intermetallic Eu2FeGa8 [#123]; PBE+U; unit-cell parameter a: 4.369 Å; lattice parameter c: 11.45 Å
CrMoO6 [P4/mmm]; r2SCAN; DOS near EF (about ±0.2 eV): 0.355 states/eV per atom; highest spin moment of any atom: 1.019 μB
Gd2GeSi [Amm2], +0.8% biaxial strain in the (001) plane; PET-OMat-S (machine-learned potential); cell volume per atom: 23.5 A^3/atom
barium zirconium tin oxide Ba3ZrSn2O9 [#164]; rigid-ion Morse (force field); C44: 96.70 GPa
bcc Fe [#229]; SCAN; DOS near EF (about ±0.2 eV): 0.884 states/eV per atom; Fermi-surface average of vF: 4.029 10⁵ m/s; electron spin polarization in an energy window around EF: -61.29 %; highest spin moment of any atom: 2.652 μB [measured: ordered moment 2.2 μB (for Fe, neutron scattering)]
SnSiS2Se2, two-dimensional crystal, +1.2% in-plane biaxial strain; HSE06@PBE (remark: doubtful); valence band maximum below the vacuum level: 6.27 eV
yttrium aluminum selenide YAlSe3 [#221], pressurized to 2.5 GPa; LDA; DOS near EF (about ±0.2 eV): 0.218 states/eV per atom
intermetallic Pt3NiAl4 [#146], +1% (0001) biaxial strain; PET-OMAD-S (machine-learned potential) (remark: without LO-TO splitting); top zone-centre optical mode: 353 cm^-1
Na3AsSe3 [#198], with the lattice vectors of Na3SbSe3; PBE; calculated minimum direct band gap: 2.085 eV
intermetallic CoAg2Cu [#25]; EAM (force field); bulk elastic modulus: 127 GPa
palladium nickel silicide PdNiSi2 [#4], -0.75% strain applied along the [001] axis; LDA; DOS near EF (about ±0.2 eV): 0.313 states/eV per atom
ruthenium nickel silicide Ru3NiSi8 [#65]; PET-OMat-S (machine-learned potential); bulk elastic modulus: 162 GPa
ScIn3C3 [P63/mmc]; PBE; lowest q = 0 optical phonon frequency ν_opt (minus sign if imaginary): 36.00 cm^-1
GeSi2O6 [C2]; rSCAN (remark: doubtful: it includes the strain energy of another functional's geometry); formation energy per atom: -2.53 eV/atom
chromium niobium nitride CrNbN2 [#123]; PBEsol; calculated band-gap energy: 0.00 eV
ordered CoGe0.5Si0.5 [#123]; PBE; net spin moment: 0.24 μ_B/atom